Computed values

SiO2 (space group P6422), +1.5% uniaxial strain along [1-100] by PBE0@PBE → calculated minimum vertical band gap 8.503 eV [measured: unstrained SiO2 (P42/mnm): optical gap = 8.75 eV (single crystal, 290 K, optical absorption threshold)]
Bi2FeAlO6 (space group Pmm2), +2% biaxial strain in the (001) plane, other dimensions held by rev-vdW-DF2 (remark: not the ground state) → average nearest-neighbour interatomic distance 1.961 angstrom, min. Bi–1NN distance 2.331 angstrom, d_max from Bi to its first coordination shell 2.336 angstrom
low-temperature monoclinic barium bismuthate (space group P2_1/c) by DFT (r2SCAN) → density 7.880 g cm⁻³, average nearest-neighbour interatomic distance 2.263 angstrom, a 6.203 angstrom, unit-cell parameter b 6.162 angstrom, c 10.65 angstrom, angle between the a and c axes of the conventional cell 125.3 ° [measured: BaBiO3 (orthorhombic): density = 7.88 g/cm³]
ScBP2 (space group P-3m1) by DFT (LDA) → near-Fermi-level density of states (DOS, window half-width ≈ 0.2 eV) 0.474 states/eV per atom
cubic potassium antimonide, at 1.5 GPa by MACE-MPA-0 (machine-learned potential) → volume per atom 34.4 Å3/atom [measured: K3Sb (Fm-3m) at ambient pressure: volume = 38.29 Å³/atom (diffraction)]
Sc2GeHfO7 (space group Cm) by MACE-MPA-0 (machine-learned potential) → min. optical phonon freq. at Γ (imag. as negative) 87.80 1/cm
Mo6CoAg (space group Pm-3), +1.6% biaxial strain in the (001) plane by DFT (LDA) → near-Fermi-level density of states (DOS, window half-width ≈ 0.2 eV) 1.241 states/eV per atom, spin polarization around the Fermi energy -10.73 %, largest local magnetic moment (spin contribution) 0.384 Bohr magnetons
KF (space group Fm-3m) by DFT-PBEsol → volume per atom 18.7 Å3/atom [measured: volume = 19.11 Å³/atom (diffraction)]
In3I2Br (space group P-6m2) by DFT-PBEsol → me* 0.20 m_0
Ba2SnTiO6 (space group Fm-3m), +2% biaxial strain in the (001) plane by DFT-PBE → volume per atom 14.1 Å3/atom
SrSnO3 (space group Imma), +2.4% uniaxial strain along [100], other dimensions held by DFT-PBE → uniaxial stress (tension positive) 5.452 GPa
Eu3CdO4 (space group Pm-3m) by DFT-PBE → compression modulus 95 GPa
Ga3AlSb2As2 (space group P-4m2) by DFT-PBEsol → isotropic shear modulus μ (Hill approximation) 34.35 GPa, aggregate Young's modulus Y (VRH) 86.33 GPa, single-crystal elastic constant C11 111.0 GPa, single-crystal elastic constant C12 22.65 GPa, single-crystal elastic constant C13 43.17 GPa
Cd3HgSTe3 (space group Pmm2) by PET-OMat-S (machine-learned potential) → heat of formation -0.39 eV/atom
Y4HfZrO10 (space group Amm2), +0.75% biaxial strain in the (100) plane by DFT-PBE → a 10.86 angstrom, unit-cell parameter b 4.148 angstrom, c 11.31 angstrom, density 5.120 g cm⁻³, average nearest-neighbour interatomic distance 2.135 angstrom, min. Y–1NN distance 2.206 angstrom
ZnSiSb2 (space group P4/mmm) by DFT (LDA) → near-Fermi-level density of states (DOS, window half-width ≈ 0.2 eV) 0.458 states/eV per atom